According to PBEsol, cubic Ba$_2$SrSeO$_6$ in Fm$\bar{3}$m (remark: without LO-TO splitting) has an ω$_{max}$(Γ) of 721 cm-1. According to rVV10, Se in C2/m (at 3 GPa) (remark: without LO-TO splitting) has an ω$_{max}$(Γ) of 166 cm-1. In experiments on Se (P3221) at ambient pressure, the highest zone-centre phonon is 237 cm⁻¹ (Raman-active A1 mode). At the PBEsol level, cubic Nb$_3$Rh in Pm$\bar{3}$n (+0.5% [110] uniaxial strain) (remark: without LO-TO splitting) shows an ω$_{max}$(Γ) of 281 cm-1. At the PET-OMat-S (machine-learned potential) level, KAgC2 in P4/mmm (-2.25% biaxial strain in the (110) plane, other dimensions held) (remark: without LO-TO splitting) shows an ω$_{max}$(Γ) of 2029 cm-1. When unstrained KAgC2 (P4/mmm) is measured, the highest zone-centre phonon is 1963 cm⁻¹ (Raman). At the PBEsol level, MgZn3S3Se in P3m1 (remark: without LO-TO splitting) shows an ω$_{max}$(Γ) of 376 cm-1. According to PBEsol, orthorhombic Ga$_4$PSb$_3$ in Cmmm (remark: without LO-TO splitting) has an ω$_{max}$(Γ) of 202 cm-1. At the r2SCAN level, tetragonal In$_2$SbTe in P4/mmm (remark: without LO-TO splitting) shows an ω$_{max}$(Γ) of 138 cm-1. At the r2SCAN+D3(BJ) level, tetragonal Au$_2$BrI in P$\bar{4}$2$_1$m (under uniaxial strain of +1% in the [110] direction, other dimensions fixed) (remark: without LO-TO splitting) shows an ω$_{max}$(Γ) of 227 cm-1.